DFT results

| formula | symmetry | case | method | remark | result | lab value |
|---|---|---|---|---|---|---|
| AgGaTe2 | I-42d | Be substituting for Ag, 1 in 8 | r2SCAN+SOC | - | calculated widest gap near the Fermi level 0.479 eV; calculated gap between filled and empty levels 0.000 eV | undoped AgGaTe2 (I-42d): band gap 1.36 eV |
| CoAg | P-3m1 | - | PET-OMat-S (machine-learned potential) | - | elastic constant C44 28.86 GPa; Poisson's ratio (Hill average) 0.351 | - |
| ordered Cd₀.₂Zn₀.₈Se₀.₂Te₀.₈ | Imm2, no. 44 | (100) surface plane, 8.6 Å thick layer | BEEF-vdW | - | electron affinity 3.9 eV | - |
| TiMoCoAl | F-43m, no. 216 | Mn_Mo center, sublattice concentration 1/8 | DFT-PBEsol | - | density of states within about 0.4 eV of the Fermi level 1.181 states/eV per atom; spin polarisation near the Fermi level -1.44 %; net spin moment of the cell 22.25 μB; largest spin moment on one atom 2.869 μB | - |
| TiTa3 | P4/mmm | neutral Ti vacancy, 32-atom cell | hybrid DFT (HSE06) | - | density of states within about 0.4 eV of the Fermi level 1.061 states/eV per atom | - |
| Y₂PdGe₂ | P4/mbm, no. 127 | (100) surface plane, 13.5 Å thick layer | DFT-PBEsol | - | calculated band gap 0.0 eV | - |
| Pd₅ZnP | P4/mmm, no. 123 | neutral Pdᵢ center, calculated in a cell of 28 atoms | HISS | - | density of states within about 0.4 eV of the Fermi level 0.258 states/eV per atom | - |
| Ba₈Sr₆Ir | R-3, no. 148 | K_Ba center (12-fold site), sublattice concentration 1/16 | hybrid DFT (HSE06) | - | substitution energy 0.2 eV | - |
| LaYInGa | P4mm, no. 99 | (110) surface plane, 10.4 Å thick layer | hybrid DFT (HSE06) | - | density of states within about 0.2 eV of the Fermi level 0.589 states/eV per atom | - |
| Ti₅MnIr₆ | P2/m, no. 10 | (001) surface plane, 13.2 Å thick layer | HISS | not the ground state; doubtful: it includes the strain energy of another functional's geometry | surface energy 2.4 J/m2 | - |
| GeSi₅ | P2/c, no. 13 | - | PET-MAD-S 1.6 (machine-learned potential) | - | volume 21 Å³/atom | - |
| Rb2ReI6 | Fm-3m | - | TASK | not the ground state; doubtful | mean electron effective mass 1.49 m_e | - |
| MnCu2Ge | Cmcm | - | DFT-PBEsol | - | density of states within about 0.4 eV of the Fermi level 0.506 states/eV per atom; spin polarisation near the Fermi level -14.93 %; largest spin moment on one atom 2.945 μB; energy of mixing from Mn3Ge and Cu3Ge in the P63/mmc structure 53.80 meV/atom | - |
| ordered Ga₀.₇₅Al₀.₂₅P₀.₂₅As₀.₇₅ | Pmm2, no. 25 | Sn_Ga center (next to 3 As and 1 P), sublattice concentration 1/12 | DFT (LDA) | doubtful: it includes the strain energy of another functional's geometry | substitution energy 1.6 eV | - |
| MoPd7 | I4/mmm | (100) surface, 5.8 Å film | r2SCAN+SOC | - | work function 4.8 eV | - |
| Hf₂V₃Fe | R-3m, no. 166 | Zr_Hf center, sublattice concentration 1/8 | LAK | - | density of states within about 0.4 eV of the Fermi level 0.993 states/eV per atom | - |
| RhCoCu2Al6 | P3m1 | Ge substituting for Al (next to 6 Al, 1 Co, 1 Cu and 3 Rh), 1 in 18 | HSEsol | - | density of states within about 0.4 eV of the Fermi level 0.226 states/eV per atom | - |
| AuGa | - | (10-10) film, about 10 Å thick, with Pb for the outermost Ga | DFT (r2SCAN) | - | work function 3.8 eV | - |
| La2NiCuGe2 | P-6m2 | (11-20) surface, 8.3 Å film | MS1 | doubtful: it includes the strain energy of another functional's geometry | surface energy 1.3 J/m2 | - |
| 21R-silicon carbide | - | Pd_Si center (site 7 of 7), 4.76% Pd substitution | r2SCAN+rVV10 | doubtful | calculated gap between filled and empty levels 0.123 eV | - |
| CaRhZn | Pnma, no. 62 | (010) surface plane, 4.4 Å thick layer | DFT (LDA) | - | work function 2.6 eV | - |
| CoAu₃Al₆ | P3m1, no. 156 | - | MACE-MPA-0 (machine-learned potential) | - | elastic constant C44 47.24 GPa; Poisson's ratio (Hill average) 0.341; longitudinal speed of sound in a polycrystal 4.676 km/s; transverse speed of sound in a polycrystal 2.298 km/s; elastic Debye temperature 301.7 K | - |
| La₂WO₆ | P2₁/c, no. 14 | Cl_O center (site 2 of 3), 4.17% Cl substitution | hybrid DFT (HSE06) | - | calculated widest gap near the Fermi level 3.294 eV; calculated gap between filled and empty levels 1.499 eV; net spin moment of the cell 1 μB | - |
| PdCo2Ge2 | P4/mbm | (100) surface, 10.2 Å film | DFT-PBEsol | - | work function 4.8 eV | - |
| ZrSnS₄ | Imma, no. 74 | (110) surface plane, 7.7 Å thick layer | rSCAN | - | electron affinity 5.3 eV | - |
| W₂IrRh₃Al₂ | I4mm, no. 107 | - | PET-MAD-S 1.6 (machine-learned potential) | - | transverse speed of sound in a polycrystal 3.061 km/s; elastic Debye temperature 419.5 K | - |
| Ca₂LaCu₄Si₄ | Immm, no. 71 | - | HISS | - | density of states within about 0.4 eV of the Fermi level 0.326 states/eV per atom | - |
| Ba₅Ga₅Si | P-6m2, no. 187 | neutral Si_Ga center (4-fold site), calculated in a cell of 33 atoms | DFT (r2SCAN) | - | density of states within about 0.4 eV of the Fermi level 0.344 states/eV per atom | - |
| K₂CdGeS₄ | I-42m, no. 121 | - | DFT-PBEsol | - | calculated band gap 2.5 eV | - |
| Fe₂SnBiO₆ | R3, no. 146 | neutral V_Fe center (3-fold site), calculated in a cell of 40 atoms | DFT-PBEsol | not the ground state | density of states within about 0.4 eV of the Fermi level 0.383 states/eV per atom; spin polarisation near the Fermi level -64.19 %; net spin moment of the cell 33.98 μB; largest spin moment on one atom 3.751 μB | - |
| ordered K₀.₆Na₀.₄I | Immm, no. 71 | - | HSE12s | - | calculated smallest direct gap 4.684 eV; hole mass (harmonic mean over directions) 1.309 m_e | - |
| AgCuSb | P4/nmm, no. 129 | (001) surface plane, 12.6 Å thick layer | HISS | doubtful: it includes the strain energy of another functional's geometry | surface energy 0.5 J/m2 | - |